AgLa2N in Cmcm by DFT (r2SCAN) => bulk elastic modulus 72 GPa
AlMo3Nb3Sn in R3 by DFT (r2SCAN) => magnitude of e²qQ/h at the Mo site 5.17 MHz, highest ν_NQR(Mo) 1.46 MHz, electric field gradient V_zz at Al 0.01 ×10²¹ V/m², electric field gradient V_zz at Sn 0.68 ×10²¹ V/m², η_Q(Sn) 0.00
La5Ru2Sn in I4/mcm by DFT (r2SCAN) => average net Bader charge per La atom 1.06 e, average net Bader charge per Ru atom -1.72 e, average net Bader charge per Sn atom -1.87 e
AuRh5Sc6 in Cmmm by DFT (r2SCAN) (remark: metallic, and in good metals electrons carry most of the heat) => bulk modulus divided by modulus of rigidity 3.59, longitudinal elastic wave velocity (v_l) 4.96 km s⁻¹, transverse elastic wave velocity v_t 2.23 km s⁻¹, average sound velocity 2.52 km s⁻¹, Debye temperature θ_D 292 K, minimum lattice thermal conductivity 0.79 W/m·K
C11H11ClN2Sn in P-1 by r2SCAN+rVV10 => elastic constant C11 13.9 GPa, elastic constant C12 8.1 GPa, elastic constant C13 7.4 GPa, elastic constant C22 19.7 GPa, elastic constant C23 9.8 GPa, elastic constant C33 21.8 GPa
Al2Ge2Yb in P-3m1 by DFT (r2SCAN) => Yb 5d orbital occupancy per atom 1.8, occupied Yb 5d band center relative to the Fermi level -4.21 eV, Yb 4f orbital occupancy per atom 13.8, occupied Yb 4f band center relative to the Fermi level -0.27 eV, Al 3p orbital occupancy per atom 1.8, occupied Al 3p band center relative to the Fermi level -4.83 eV
Br4Cl2Fr2Te in I4/mmm by r2SCAN+rVV10 => elastic constant C11 27.8 GPa, elastic constant C12 6.5 GPa, elastic constant C13 10.1 GPa, elastic constant C33 22.4 GPa, elastic constant C44 10.0 GPa, elastic constant C66 5.2 GPa
SrZr4Te8 in C2/m by r2SCAN+rVV10 => computed bandgap energy 0.00 eV
Ag5Cl12Np in P-1, 237Np Mössbauer spectroscopy by r2SCAN+rVV10 => isomer shift (IS) at the Np site relative to NpAl2 -4 mm/s
Cr2Mg2O7 in C2/m by r2SCAN+U => saturation magnetization 0.18 T
GeHfRh in P-62m by DFT (r2SCAN) (remark: metallic, and in good metals electrons carry most of the heat) => bulk modulus divided by modulus of rigidity 2.35, longitudinal elastic wave velocity (v_l) 5.01 km s⁻¹, transverse elastic wave velocity v_t 2.61 km s⁻¹, average sound velocity 2.92 km s⁻¹, Debye temperature θ_D 343 K, minimum lattice thermal conductivity 0.89 W/m·K; vs experiment: Debye temperature = 310 K (single crystal, calorimetric, low-temperature specific heat in 1 T)
α-S3Tb2 by DFT (r2SCAN) => density of states effective mass for electrons 0.38 m₀, effective DOS N_c (T = 300 K) 5.9e+18 per cm³, energy offset of the second conduction band from the first 0.64 eV, effective mass of a hole (m*_h) 0.85 m₀, effective hole mass for density of states calculations 2.1 m₀, valence band effective density of states N_v at 300 K 7.9e+19 per cm³